| Crystal | Symmetry | System | measured | Theory | Remark | Result |
|---|---|---|---|---|---|---|
| Pt7Pd2 | P-31m | - | - | WC | - | D(E) averaged from about 0.2 eV below to about 0.2 eV above E_F 1.866 states/eV per atom |
| SC16 GaAs | Pa-3 | -3% uniaxial strain along [111] | - | DFT (PBEsol) | - | E_strain 6.586 meV per atom; axial stress under uniaxial loading (tensile positive) -3.445 GPa |
| Ni2CuIn5 | Imm2, #44 | - | - | SevenNet-l3i5 (machine-learned potential) | - | average volume per atom 20.5 Å³/atom |
| Bi2WO6 (bismuth tungsten oxide) | C2/m, #12 | ε_[010] = -1.5%, uniaxial | - | GW (G₀W₀@r2SCAN) | - | theoretical smallest valence-to-conduction band gap at the same k-point 3.450 eV |
| Mo3IrN | Pm-3m, #221 | - | - | vdW-DF-C09 | - | D(E) averaged from about 0.2 eV below to about 0.2 eV above E_F 0.883 states/eV per atom |
| Ni2AuIn2 | P3m1 | - | - | r2SCAN+SOC | - | average volume per atom 16.8 Å³/atom |
| BaFeRhO6 | P312, #149 | - | - | DFT (PBEsol) | doubtful | lattice constant a 5.074 Å; c lattice constant 5.545 Å; mass density 5.267 g/cm³; mean NN distance 1.931 Å; shortest O–X distance (X in the first shell) 1.831 Å; longest O–neighbour distance in the first coordination sphere 1.928 Å |
| Sr2NiO2Br2 | I4/mmm, #139 | AFM, alternating (101) planes | - | r2SCAN+D3(BJ) | doubtful: it includes the strain energy of another functional's geometry | E − E(FM start) -6.06 meV per Ni atom |
| MgSnCl6 | R-3, #148 | - | - | HSE06 hybrid DFT | - | average volume per atom 24.1 Å³/atom |
| MgSc2HfO6 | P-6m2 | - | - | HSEsol | - | theoretical E_g 1.65 eV |
| CdBi2S4 | R-3m, #166 | ε_[1-100] = -0.75%, uniaxial | - | MACE-MPA-0+D3(BJ) (machine-learned potential) | - | E_strain 0.283 meV per atom; axial stress under uniaxial loading (tensile positive) -0.499 GPa |
| hexagonal Fe3Ge | - | - | volume 12.21 Å³/atom (diffraction) | DFT (PBEsol) | - | average volume per atom 11.5 Å³/atom |
| Ag2O (disilver oxide) | Imma, #74 | - | Ag2O (cubic, Pn-3m): formation enthalpy -31 kJ/mol (298 K) | DFT (PBEsol) | - | formation enthalpy 0.00 eV atom⁻¹ |
| CaGaAl | P6_3/mmc, #194 | - | - | AM05 | - | D(E) averaged from about 0.4 eV below to about 0.4 eV above E_F 0.399 states/eV per atom |
| In2GaBN4 | I-42m | - | - | r2SCAN meta-GGA | - | average volume per atom 11.6 Å³/atom |
| Ni4Au2Ag3 | C2/m | - | - | r2SCAN meta-GGA | - | magnetic moment per atom 0.23 μ_B/atom |
| TaMnRh6 | P4/mmm, #123 | - | - | r2SCAN meta-GGA | - | magnetic moment per atom 0.46 μ_B/atom |
| TaIrCo4 | F-43m, #216 | -0.75% isotropic strain within the (001) plane | - | DFT (PBEsol) | - | mass density 14.32 g/cm³; mean NN distance 2.434 Å; shortest Co–X distance (X in the first shell) 2.295 Å; longest Co–neighbour distance in the first coordination sphere 2.337 Å; strain perpendicular to the (001) plane 0.681 % |
| TaTiMoPd | P4mm, #99 | +3% shear deformation between [100] and [001] | - | BEEF-vdW | - | D(E) averaged from about 0.2 eV below to about 0.2 eV above E_F 0.820 states/eV per atom; average v_F 3.348 10⁵ m/s; E_strain 2.755 meV per atom; shear stress 1.765 GPa |
| SnHgS2 | P-3m1 | - | - | PET-OMat-S (machine-learned potential) | doubtful: it relaxed to a cell whose proportions differ from the given one's by over 8%; without LO-TO splitting | top zone-centre optical mode 340 cm-1 |
| N2S3O | Cc, #9 | - | - | HSE06+D3(BJ) | - | theoretical smallest valence-to-conduction band gap at the same k-point 3.196 eV |
| Fe3Ni5 | R-3m, #166 | +0.8% isotropic strain within the (0001) plane | - | PBEsol+DMFT | - | largest persistent d-electron local moment in the paramagnet 1.979 Bohr magnetons; largest unscreened (instantaneous) d-shell local moment 2.455 Bohr magnetons |
| Ge5Si4C | Imm2, #44 | (001)-plane biaxial strain: +3%, cell clamped out of plane | - | GFN1-xTB (tight binding) | - | D(E) averaged from about 0.2 eV below to about 0.2 eV above E_F 0.060 states/eV per atom |
| IrPt4Ni3 | I4/mmm, #139 | - | - | DFT (PBEsol) | - | bulk modulus K 269 GPa |
| ordered SnS1.5Se0.5 | P3m1, #156 | +1% isotropic strain within the (0001) plane | - | r2SCAN+D3(BJ) | - | electron effective mass 0.38 m0 |
| Cd4HfSiO8 | P2/m, #10 | - | - | DFT (PBEsol) | - | formation enthalpy -1.93 eV atom⁻¹ |
| CaBi2S4 | I422, #97 | - | - | evGW0@r2SCAN | - | theoretical smallest valence-to-conduction band gap at the same k-point 1.551 eV |
| ordered HfAuAl1.5Ga0.5 | Fmmm, #69 | - | - | DFT (PBEsol) | - | average volume per atom 16.8 Å³/atom |
| ordered Sr0.5Ba0.5ZrO3 | P4/mmm, #123 | - | - | DFT (PBEsol) | - | formation enthalpy -3.39 eV atom⁻¹ |
| CdSn4Se5 | I4/m, #87 | +0.75% isotropic strain within the (001) plane | - | HSE06 hybrid DFT | - | theoretical smallest valence-to-conduction band gap at the same k-point 0.389 eV |
| Mg7CuO8 | P4/mmm, #123 | - | - | DFT (PBEsol) | - | theoretical E_g 0.00 eV |
| AgCd2AlSe4 | Cm, #8 | - | - | r2SCAN meta-GGA | - | theoretical E_g 0.69 eV |